DFT results

| Compound | Symmetry | measured | Theory | Remark | Result |
|---|---|---|---|---|---|
| SrZnF5 | C2/c, No. 15 | - | DFT (r2SCAN) | - | effective electron mass at 4° to the c direction 18 m₀; conduction-band effective mass 4° off the bc-plane normal 24 m₀; electron effective mass along b 35 m₀ |
| La2Ni2Ge | Immm, No. 71 | - | DFT (r2SCAN) | - | atomic volume 20 Å³/atom |
| MgAl4S7 | Pmn21 | - | r2SCAN shifted to the HSE06 gap | - | refractive index n along [100] at λ = 589 nm 2.17; n (E ∥ b, λ = 589 nm) 2.12; index of refraction along c at a wavelength of 589 nm 2.12 |
| MgIr4Sn6 | I-42m | - | DFT (r2SCAN) | - | nearest-neighbour bond length d(Ir–Sn) 2.58 Å; nearest-neighbour bond length d(Mg–Ir) 3.13 Å |
| Pa2CI2 | P-3m1, No. 164 | - | r2SCAN+rVV10 | - | atomic volume 26 Å³/atom |
| BiMgCrO5 | P2_1/c, No. 14 | - | r2SCAN+U | - | 46 component of the elastic stiffness tensor in Voigt notation -5.9 GPa |
| Cu3AsTe4 | Pmn2_1, No. 31 | - | r2SCAN+rVV10 | - | calculated bandgap energy 0.0 eV |
| RbCuPaSe3 | Cmcm, No. 63 | - | r2SCAN+rVV10 | - | number of 4p electrons per rubidium atom in filled states 6.0; normalized first moment of the occupied Rb 4p projected density of states about the VBM -11.86 eV; number of 3d electrons per copper atom in filled states 9.7; normalized first moment of the occupied Cu 3d projected density of states about the VBM -2.77 eV; number of 6d electrons per protactinium atom in filled states 2.5; number of 5f electrons per protactinium atom in filled states 1.9 |
| allochalcoselite (PbCu6O2(SeO3)2Cl5) | - | volume = 17.23 Å³/atom (diffraction) | r2SCAN+U+rVV10 | - | atomic volume 17 Å³/atom |
| Dy3Ag4Sn4 | Immm, No. 71 | - | DFT (r2SCAN) | - | ε1 at 633 nm 7.0; imaginary permittivity ε″ at 633 nm 19 |
| Y3Ni4In7 | C2/m, No. 12 | - | DFT (r2SCAN) | - | nearest-neighbour bond length d(Ni–In) 2.57 Å; nearest-neighbour bond length d(Y–Ni) 3.08 Å |
| Mn2O(PO4)2 | Pnma, No. 62 | - | hybrid DFT (HSE06) | - | calculated bandgap energy 2.0 eV |
| antimony selenide | P2_1/c, No. 14 | Sb2Se3 (Pnma): volume = 27.09 Å³/atom (diffraction) | r2SCAN+rVV10 | - | atomic volume 29 Å³/atom |
| FeV3O8 | P-1 | - | r2SCAN+U | - | electron DOS effective mass 12 m₀; effective density of states in the conduction band at 300 K 1e+21 per cm³; energy of the next same-spin conduction band above the lowest conduction band 0.01 eV; effective hole mass 4.8 m₀; hole density-of-states effective mass 5.8 m₀; NV (300 K) 3.5e+20 per cm³ |
| Y2FeCo | Amm2, No. 38 | - | DFT (r2SCAN) | - | formation enthalpy 0.0 eV per atom |
| Sc3Rh2Ir | P-3m1, No. 164 | - | DFT (r2SCAN) | metallic, and in good metals electrons carry most of the heat | B/G 2.41; longitudinal wave velocity 5.28 km/s; transverse acoustic velocity 2.73 km/s; average elastic wave velocity vm 3.06 km/s; θD 357 K; minimum lattice thermal conductivity 0.92 W m⁻¹ K⁻¹ |